| Compound | Symmetry | System | Theory | Remark | Result | experiment |
|---|---|---|---|---|---|---|
| Nb2TiRe | P2/m | - | BLYP | - | DOS near EF (about ±0.2 eV) 1.010 states/eV per atom; avg. Fermi velocity vF 4.152 10⁵ m/s | - |
| 1T-SnS2 | - | -2.4% biaxial strain parallel to (0001) | PBE+D3(BJ) | - | energy difference ΔE with respect to the unstrained lattice 12.87 meV per atom; mean in-plane stress σ∥ (positive = tensile) -3.916 GPa | - |
| In2AlSbAs2 | Imm2 | - | DFT-PBE | without LO-TO splitting | maximum zone-center phonon frequency (no LO-TO splitting) 318 cm⁻¹ | - |
| In5Sb3As2 | I-4m2 | -2.25% biaxial strain in the (001) plane | vdW-DF2 | doubtful | energy difference ΔE with respect to the unstrained lattice 5.465 meV per atom | - |
| InGa5P2As4 | Pm | - | PET-OMAD-S (machine-learned potential) | - | Debye temperature ΘD from the average sound velocity 313.1 K | - |
| Rb2InScSe4 | I-42m, No. 121 | - | PET-OMat-S (machine-learned potential) | - | modulus of rigidity (Hill average) 9.37 GPa; Young's modulus (Voigt–Reuss–Hill average) 24.15 GPa; c11 32.60 GPa; c12 9.51 GPa; c13 7.72 GPa; c33 62.35 GPa | - |
| HfSi2CGe2 | P3m1, No. 156 | - | DFT-PBEsol | doubtful: the cells may differ in a second way, such as a distortion that only some of them made, so their differences needn't come from the stated change | atomic volume 16.2 A^3/atom | - |
| ScInN2 | C2/m, No. 12 | +1.2% uniaxial deformation along [001] | PET-MAD-S 1.6 (machine-learned potential) | - | atomic volume 12.0 A^3/atom | - |
| W2MoS4Se2 | - | sheet, +1% biaxial strain in its plane | HSE06@PBE | - | theoretical direct band gap 2.226 eV | - |
| HfTiIr2Si4 | Pm, No. 6 | -2% uniaxial deformation along [010] | rVV10 | - | theoretical VBM–CBM gap 0.00 eV | - |
| Cr2O3 | R-3c | -3% biaxial strain in the (0001) plane | DFT-r2SCAN | - | theoretical direct band gap 2.444 eV | Cr2O3 (corundum, R-3c): smallest direct gap = 3.2 eV (film, 300 K, UV-Vis-IR absorption) |
| Ba2BiTaO6 | P4/mmm, No. 123 | at 7.5 gigapascals | PET-OMat-S (machine-learned potential) | - | atomic volume 15.4 A^3/atom | - |
| VSeTe | P-6m2 | -2.4% biaxial strain in the (0001) plane | DFT (LDA) | - | DOS near EF (about ±0.2 eV) 0.914 states/eV per atom; spin polarisation near the Fermi level -13.74 %; maximum spin magnetic moment on a single atom 0.592 μ_B | - |
| In2AlP2Sb | I-4m2, No. 119 | +0.75% biaxial strain parallel to (001) | DFT-PBE | - | strain along the (001) plane normal -0.807 % | - |
| Cr4GaB2C | P63/mmc | - | DFT-PBE | - | magnetic moment per atom 0.00 Bohr magnetons per atom | - |
| IrMoO5 | Amm2, No. 38 | -2.4% biaxial strain parallel to (001) | DFT-PBEsol | - | DOS near EF (about ±0.2 eV) 0.262 states/eV per atom; energy difference ΔE with respect to the unstrained lattice 29.78 meV per atom; mean in-plane stress σ∥ (positive = tensile) -15.72 GPa | - |